According to optB86b-vdW, the point defect V_Si⁰ in CaSrSi [Pnma] (24-atom simulation cell, with respect to the elemental phases) (remark: doubtful: it includes the strain energy of another functional's geometry) has an E_form of 2.77 eV. At the rVV10 level, the point defect Hf_Ti (site 2 of 3) in Al2Ta3Ti3C4 [P3m1] (11.1% Hf substitution) shows an electronic density of states near the Fermi level (within about 0.4 eV) of 0.317 states/eV per atom. According to PW91, the point defect V_Ni⁰ (site 1 of 2) in Ni3CoSi8 [Pmmm] (supercell size: 24 atoms) has an electronic density of states near the Fermi level (within about 0.4 eV) of 0.287 states/eV per atom. According to LDA, a neutral Se vacancy (next to 3 Mo) in TiMoS2Se2 [P3m1] (24-atom cell) has an electronic density of states near the Fermi level (within about 0.4 eV) of 0.448 states/eV per atom. According to SevenNet-l3i5 (machine-learned potential), a (11-20)-oriented MoW2N3 surface [P-6m2] (5.7-Å-thick slab) has an E_surf of 1.60 J m⁻². According to PBEsol, ZnMg3F8 [Immm] has an average volume per atom of 11.1 A^3/atom. According to rigid-ion Morse (force field), cubic BTO [Pm-3m] has an average volume per atom of 12.8 A^3/atom. In experiments on it, the volume is 12.86 Å³/atom (diffraction). At the PBE+rVV10L level, the (001) surface of reidite (ZrSiO4) [I41/a] (10.6 Å film) shows an E_vac − E_VBM of 7.40 eV. According to PBEsol, Mn3Co2Ni7 [P2/m] has an average volume per atom of 10.6 A^3/atom. According to PBE, the (101) surface of CoNiSi4 [P4/mmm] (12.4 Å film) has an electronic density of states near the Fermi level (within about 0.2 eV) of 0.270 states/eV per atom. At the r²SCAN level, a (010)-oriented Sn2ZnNa6 surface [C2/m] (11.0-Å-thick slab) shows an E_vac − E_VBM of 3.15 eV. At the PBEsol level, Al2PAs [Pmn21] shows a bulk modulus K of 79 GPa.